DFT results

## ordered In$_{0.75}$Ga$_{0.25}$As$_{0.75}$Sb$_{0.25}$ [Pm]
WC results
remark: doubtful: it includes the strain energy of another functional's geometry
energy of formation: -0.15 eV/atom

## Zn$_{2}$MgSr [R$\bar{3}$m]
r²SCAN results
phonon-limited resistivity at 300 K: 20.0 μΩ cm

## Fe$_{4}$LaCa$_{3}$C$_{4}$ [I4mm]
HSE06 results
lowest optical phonon at the zone centre (negative if imaginary): 88.90 cm⁻¹

## Zn2Cd2SSe2Te [Amm2]
PET-OMat-S+D3(BJ) (machine-learned potential) results
transverse speed of sound in a polycrystal: 1.883 km/s
elastic Debye temperature: 212.2 K

## ULi$_{3}$O$_{4}$ [I4/mmm]
OFR2 results
net moment: 0.12 μB/atom

## MoTaN$_{2}$ [Pmn2$_{1}$]
WC results
remark: doubtful: it includes the strain energy of another functional's geometry
energy of formation: -0.60 eV/atom

## Al$_{2}$GaBP$_{4}$ [R3m]
PBEsol results
energy of formation: -0.30 eV/atom

## Sn3O4 [P21/c]
rSCAN results
theoretical smallest direct gap: 2.360 eV

## Ga$_{2}$Si$_{2}$O$_{7}$ [C2/m]
TM results
mean electron mass: 0.37 m_e

## CaRbCsCl$_{4}$ [I4mm]
r²SCAN results
lattice constant a: 5.353 Å
lattice constant c: 16.94 Å
density: 2.738 g/cm³
mean distance to the nearest neighbour: 2.879 Å
shortest distance from Rb to its first shell of neighbours: 3.332 Å
longest distance from Rb to its first shell of neighbours: 3.797 Å

## CuScSi [P6$_{3}$/mmc], under biaxial strain of +1.6% in the (0001) plane, other dimensions fixed
PET-MAD-S 1.6 (machine-learned potential) results
remark: without LO-TO splitting
top optical phonon: 339 cm-1

## magnesium orthogermanate [Imma], uniaxial strain ε = +1% along [001]
rigid-ion Morse (force field) results
energy relative to the unstrained cell: 0.403 meV/atom
uniaxial stress, positive in tension: 1.226 GPa

## CuBa$_{2}$O$_{2}$F [R$\bar{3}$m]
r²SCAN results
bulk modulus: 49 GPa

## BeCuAgGeS4 [I-4]
r²SCAN results
theoretical smallest direct gap: 0.805 eV

## nine-layer rhombohedral barium ruthenate, uniaxial strain ε = +0.8% along [0001]
SOGGA11 results
volume: 14.5 Å³/atom
observed: unstrained BaRuO3 (R-3m): volume = 13.78 Å³/atom (diffraction)

## Ni$_{4}$CaGeP$_{2}$ [P4/mmm]
PET-OMat-S (machine-learned potential) results
elastic constant C44: 71.12 GPa
Poisson's ratio (Hill average): 0.309
longitudinal speed of sound in a polycrystal: 5.721 km/s
transverse speed of sound in a polycrystal: 3.006 km/s
elastic Debye temperature: 415.1 K

## TaWNi [Ima2]
HSE06 results
volume: 14.6 Å³/atom

## ordered NaIn$_{0.5}$Ga$_{0.5}$Te$_{2}$ [I$\bar{4}$]
PET-OMAD-S (machine-learned potential) results
shear modulus (Hill average): 4.02 GPa
Young's modulus (Hill average): 11.35 GPa
elastic constant C11: 39.42 GPa
elastic constant C12: 19.92 GPa
elastic constant C13: 20.26 GPa
elastic constant C33: 18.24 GPa

## RhTi [Cmmm]
HSE06 results
theoretical band gap: 0.00 eV
observed: RhTi (phase not stated): band gap = 0 eV (a metal, no gap)

## rhombohedral bismuth [R$\bar{3}$m], [1$\bar{1}$00] axis strained by +3%, remaining dimensions unchanged
PET-OMat-S (machine-learned potential) results
energy relative to the unstrained cell: 6.060 meV/atom
uniaxial stress, positive in tension: 1.723 GPa

## BaSr3H4As4 [Imm2]
PET-MAD-S 1.6 (machine-learned potential) results
lowest optical phonon at the zone centre (negative if imaginary): -433.0 cm⁻¹

## Al$_{2}$Cd [Fm$\bar{3}$m]
PBEsol results
elastic constant C44: 15.97 GPa
Poisson's ratio (Hill average): 0.440

## Sn2CrMoS8 [P3m1]
HSE06 results
remark: not the ground state
density of states within about 0.4 eV of the Fermi level: 0.138 states/eV per atom
spin polarisation near the Fermi level: 59.71 %
largest spin moment on one atom: 2.962 μB

## Pb$_{2}$Cr [I4/mmm]
HSE06 results
remark: not the ground state; doubtful: it relaxed to a cell whose proportions differ from the given one's by over 8%
energy of formation: 0.18 eV/atom

## TaWNb2P4 [Fmm2]
r²SCAN+SOC results
density of states within about 0.2 eV of the Fermi level: 0.298 states/eV per atom

## ZnIr$_{2}$V [P4/mmm], P = 4 GPa
PET-MAD-S 1.6 (machine-learned potential) results
lowest optical phonon at the zone centre (negative if imaginary): 91.88 cm⁻¹

## TlMgO$_{6}$I [P312], P = 16 GPa
MACE-MPA-0 (machine-learned potential) results
volume: 11.4 Å³/atom

## SnNi$_{4}$Y [Cmmm]
AM05 results
volume: 14.8 Å³/atom

## Zn4SSeTe2 [P3m1]
Stillinger-Weber (force field) results
elastic constant C44: 27.25 GPa
Poisson's ratio (Hill average): 0.325
longitudinal speed of sound in a polycrystal: 5.010 km/s
transverse speed of sound in a polycrystal: 2.554 km/s
elastic Debye temperature: 291.6 K

## Ba2CaCdC4O12 [Pm]
r²SCAN+D4 results
remark: doubtful
mean electron mass: 1.00 m_e

## K3TaSeTe3 [R3m]
MACE-MPA-0 (machine-learned potential) results
energy of formation: -0.90 eV/atom

## Ir$_{5}$TiP [P4/mmm]
HISS results
volume: 14.0 Å³/atom